First-principles data

Task: estimate the PBE result for Ga₂Al₂P₃As (010) (space group Cm) (film thickness 5.9 Å).
Answer: VBM depth below vacuum 5.62 eV

Task: estimate the PBE0@PBE result for the (001) surface of chlorargyrite (silver chloride) (film thickness 16.3 Å).
Answer: VBM depth below vacuum 7.05 eV
In experiments on AgCl (Fm-3m), the ionisation energy is 6 eV (photoemission threshold).

Q: What does r2SCAN give for SnSi₅ (112̄0) (space group P3m1) (8.0-Å-thick slab passivated with hydrogen)?
A: The VBM depth below vacuum is 4.82 eV.

Q: What does PBE give for aluminum antimonide (110) (film thickness 6.6 Å)?
A: The VBM depth below vacuum is 4.90 eV.
Experiment gives it an ionisation energy of 5.22 eV ((110) face).

Task: estimate the PBEsol result for BeZn₂S₃ (112̄0) (space group P3m1) (film thickness 5.5 Å).
Answer: VBM depth below vacuum 6.20 eV

Q: What does PBE+D3 give for InAlSb₂ (112̄0) (space group R3m) (film thickness 6.8 Å)?
A: The VBM depth below vacuum is 4.74 eV.

Task: estimate the rSCAN result for a two-dimensional (2D) nanosheet of ZnSnI₆.
Answer: VBM depth below vacuum 6.44 eV

Task: estimate the r2SCAN+D4 result for the (10-10) surface of Na2ThF6 (space group P-62m) (15.6 Å film).
Answer: VBM depth below vacuum 8.26 eV

Task: estimate the rVV10 result for lithium hafnate (100) (space group C2/m) (film thickness 18.7 Å).
Answer: VBM depth below vacuum 6.12 eV

Task: estimate the PBEsol result for SnSiO₄ (110) (space group C222₁) (film thickness 15.3 Å).
Answer: VBM depth below vacuum 8.31 eV

Q: What does PBE give for InGaN₂ (110) (space group I4̄2d) (film thickness 6.8 Å)?
A: The VBM depth below vacuum is 5.38 eV.

Task: estimate the PBE0@PBE result for the (110) surface of MgCdTe2 (space group I-42d) (11.4 Å film).
Answer: VBM depth below vacuum 6.38 eV

Q: What does revPBE+D3(BJ) give for Rb₂ClI (110) (space group P4/mmm) (film thickness 5.8 Å)?
A: The VBM depth below vacuum is 4.83 eV.

Q: What does vdW-DF-cx give for a two-dimensional (2D) nanosheet of In₂SeS (remark: doubtful)?
A: The VBM depth below vacuum is 6.30 eV.

Task: estimate the HSE06 result for SiGe (112̄0) (space group R3̄m) (9.9-Å-thick slab passivated with hydrogen).
Answer: VBM depth below vacuum 4.96 eV

Q: What does PBE+D3(BJ) give for a sheet of HfZr2Se6 (space group C2/m) (1 layer)?
A: The VBM depth below vacuum is 5.50 eV.

Task: estimate the PBE result for the (010) surface of InGa2Al2As5 (space group Cm) (6.2 Å film).
Answer: VBM depth below vacuum 5.15 eV

Task: estimate the PBE result for hexagonal diamond silicon (112̄0) (space group P6₃/mmc) (9.6-Å-thick slab passivated with hydrogen).
Answer: VBM depth below vacuum 4.77 eV

Task: estimate the PBE result for a film, in (112̄0) orientation, of potassium yttrium tetrafluoride (roughly 8 angstroms thick, using the ordered phase's crystallographic axes).
Answer: VBM depth below vacuum 7.63 eV

Q: What does PBE give for CsTlClBr (110) (space group P4mm) (film thickness 3.4 Å)?
A: The VBM depth below vacuum is 5.21 eV.

Task: estimate the HSE06@PBE result for F_O (site 3 of 3) in a sheet of SbAsO₄ (1-in-16 replacement) (remark: doubtful).
Answer: VBM depth below vacuum 6.73 eV

Task: estimate the HSE06@PBE result for B3 aluminum phosphide (110) (film thickness 9.7 Å).
Answer: VBM depth below vacuum 6.19 eV

Q: What does PBE give for the (110) surface of antifluorite Rb2Se (space group Fm-3m) (17.2 Å film)?
A: The VBM depth below vacuum is 3.37 eV.

Task: estimate the PBE result for the (10-10) surface of SnSi5C6 (space group P31m) (4.8 Å film).
Answer: VBM depth below vacuum 5.35 eV